DFT results

Crystal & Space group & lab value & Theory & Formation energy [eV per atom] \\
\hline
BaZn2Ga2 & I4/mmm, No. 139 & - & r2SCAN meta-GGA & -0.36 \\
Ti3Fe3C & Fd-3m, No. 227 & - & r2SCAN meta-GGA & -0.41 \\
KBiO2 & P3121, No. 152 & - & r2SCAN meta-GGA & -1.38 \\
Cs2NaAcCl6 & Fm-3m, No. 225 & - & HSE06 hybrid DFT & -2.32 \\
Ag2SrGeSe4 & I222, No. 23 & - & r2SCAN meta-GGA & -0.80 \\
CsV2O5 & Pna21 & - & r²SCAN+U & -2.45 \\
Nd2CoPtO6 & P21/c & - & r²SCAN+U & -2.44 \\
Ni2SeS5 & P21 & - & DFT (PBE) & -0.19 \\
Li2Mg2W2O9 & P-3c1, No. 165 & - & r2SCAN meta-GGA & -2.56 \\
Ti2AuN & P63/mmc, No. 194 & - & r2SCAN meta-GGA & -1.22 \\
ScTi4C5 & I4/m & - & DFT (PBE) & -0.69 \\
CoTeO4 & P-421m, No. 113 & - & r²SCAN+rVV10 & -1.18 \\
Y2Ir5B4 & P4/mmm & - & r2SCAN meta-GGA & -0.55 \\
NaSrBiF6 & P3, No. 143 & - & r2SCAN meta-GGA & -3.27 \\
Ge2SeS & Pmc21, No. 26 & - & r²SCAN+rVV10 & -0.24 \\
nickel orthotellurate (Ni3TeO6) & R3, No. 146 & formation enthalpy = -1265 kJ/mol (powder, 298 K, transpiration vapour pressure) & r2SCAN meta-GGA & -1.18 \\
BaFeO4 & Pnma & - & r²SCANh & -1.80 \\
thiocyanogen (C2N2S2) & C2/c, No. 15 & - & r²SCAN+D4 & 0.56 \\
CaMnGe & P-62m, No. 189 & - & r2SCAN meta-GGA & -0.52 \\
KVMoO6 & Cm, No. 8 & - & DFT (PBEsol) & -2.18 \\
SrLaAl4 & F-43m, No. 216 & - & r2SCAN meta-GGA & -0.40 \\
NiAlO3 & R3 & - & r²SCAN+rVV10 & -2.23 \\
CuSi2P3 & Cmc21, No. 36 & - & r2SCAN meta-GGA & -0.23 \\
Ca2Mg3ZnP4 & Pm, No. 6 & - & r²SCANh & -1.08 \\